DFT results

[r²SCAN+rVV10] AlSI (space group C2/m, monoclinic): computed E_g = 2.14 eV
[HSE06] TiWSi4 (space group P4/nmm, tetragonal): computed E_g = 0.00 eV
[HSE06] AuZn5 (space group P-62m), at 7.5 GPa: computed E_g = 0.00 eV
[r²SCAN] Zn2Cd2Mg2SO5 (space group C2, monoclinic): computed E_g = 1.04 eV
[AM05] AlZn3Mg2 (space group R-3m, rhombohedral), (0001) in-plane biaxial strain of -0.8%: computed E_g = 0.00 eV
[HSE06] BaLiP (space group P4/nmm, tetragonal): computed E_g = 0.86 eV
[HSE12s] Ga2Ir2YMg (space group P-3m1, trigonal): computed E_g = 0.00 eV
[HSE06] delafossite CoPtO2, (10-10) in-plane biaxial strain of +1.5%: computed E_g = 0.00 eV; vs measured: unstrained CoPtO2 (delafossite 3R, R-3m): band gap = 0 eV (metallic, no gap)